Computed values

FeB-type TiSi (Pnma), (001) surface, 9.9 Å film
functional: GGA-PBEsol
electron work function: 4.1 eV

Zr3Ga2(100) (P4/mbm, No. 127), 3.6 Å film
functional: GGA-PBE
remark: doubtful: it includes the strain energy of another functional's geometry
specific surface energy: 2.1 J/m2

GaAlSb2 (P3m1, No. 156), neutral missing Ga atom (v_Ga) (site 2 of 3), 36-atom cell, from the pure elements
functional: GGA-PBE
remark: doubtful: it includes the strain energy of another functional's geometry
formation energy: 1.8 eV

HfSnTe4 (P2/m, No. 10)
functional: DFT-LDA
volume per atom: 30 Å3/atom

NiZnSn8 (C222, No. 21)
functional: PET-OMat-S (machine-learned potential)
formation enthalpy: 0.0 eV/atom

MnNiTi2O6 (R3)
functional: r²SCAN
length of lattice vector a: 5.087 angstrom
length of lattice vector c: 13.84 angstrom

NaLiTaNbO6 (R3, No. 146)
functional: GGA-PBE
total (electronic + ionic) dielectric constant: 46

LuTaO4 (P2/c, No. 13)
functional: SevenNet-l3i5 (machine-learned potential)
volume per atom: 13 Å3/atom
measured: volume 11.92 Å³/atom (diffraction)

ZrSnTe(100) (P4/nmm, No. 129), 4.1 Å film
functional: GGA-PBE
mean nearest-neighbour distance: 2.873 angstrom
film thickness measured between the outermost atomic centers: 3.567 angstrom
min. internuclear distance: 2.872 angstrom

Pd8SnPb3Ge4 (Cm, No. 8)
functional: PET-OMAD-S (machine-learned potential)
polycrystalline transverse sound velocity: 1.754 km s⁻¹
ΘD (elastic): 224.5 K

CsKAg4Cl4IBr (Pm, No. 6)
functional: HSE06@PBE
theoretical band gap Eg: 3.4 eV

Ge3Si13 (Pm, No. 6), neutral antisite Ge on the Si sublattice (Ge_Si) (site 12 of 13), 32-atom cell
functional: HSE
theoretical widest gap in the density of states around EF: 1.185 eV
theoretical energy gap between occupied and unoccupied states: 1.185 eV

In (Im-3m), (110) surface, 13.4 Å film
functional: r²SCAN
remark: doubtful: it includes the strain energy of another functional's geometry
specific surface energy: 0.4 J/m2
measured: In (I4/mmm): mean surface energy 0.63 J/m² (generally measured just below melting point)

Li3AgPCl (R3m), (11-20) surface, 14.2 Å film
functional: WC
electron affinity χ: 2.8 eV

LaLu5Sc2O12 (Cm, No. 8)
functional: r²SCAN
CBM effective mass: 3.30 m_e

C15 HfZn2 (Fd-3m, No. 227)
functional: GGA-PBE
length of lattice vector a: 7.346 angstrom
measured: a = 7.32 Å (diffraction)

Al4As3P (P-43m)
functional: rSCAN
CBM effective mass: 0.31 m_e

LaBC (I4mm, No. 107), Ba substituting for La (Ba_La), 1 in 8
functional: BLYP
electronic density of states near the Fermi level (within about 0.4 eV): 0.406 states/eV per atom

CoSbS (P2_13, No. 198), neutral missing Co atom (v_Co), 24-atom cell
functional: MS2
theoretical widest gap in the density of states around EF: 0.239 eV
theoretical energy gap between occupied and unoccupied states: 0.000 eV
measured: undoped CoSbS (pararammelsbergite type, Pbca): band gap 0.5 eV (thermal gap, from data above 600 K, resistivity vs temperature)

SnGeSi22 (P1, No. 1)
functional: GGA-PBEsol
volume per atom: 21 Å3/atom

Cd2PI (P3m1, No. 156), neutral missing P atom (v_P), 36-atom cell, from the pure elements
functional: MACE-MPA-0 (machine-learned potential)
formation energy: 0.1 eV

HfSnS4 (P3m1, No. 156), As substituting for S (As_S) (site 4 of 4), 25% As
functional: rev-vdW-DF2
length of lattice vector a: 3.603 angstrom
length of lattice vector c: 12.36 angstrom
average of the 3 shortest interatomic distances from the doping site: 2.816 angstrom
volumetric strain based on volume per atom: 1.941 %

MoB2(10-10) (P6_3/mmc, No. 194), 10.1 Å film
functional: DFT-LDA
remark: doubtful: it includes the strain energy of another functional's geometry
specific surface energy: 3.2 J/m2

Sc2Pd3Al3 (P-4m2, No. 115), neutral antisite Al on the Sc sublattice (Al_Sc) (next to 4 Al and 8 Pd), 32-atom cell, from the pure elements
functional: PET-MAD-S 1.6 (machine-learned potential)
formation energy: 0.4 eV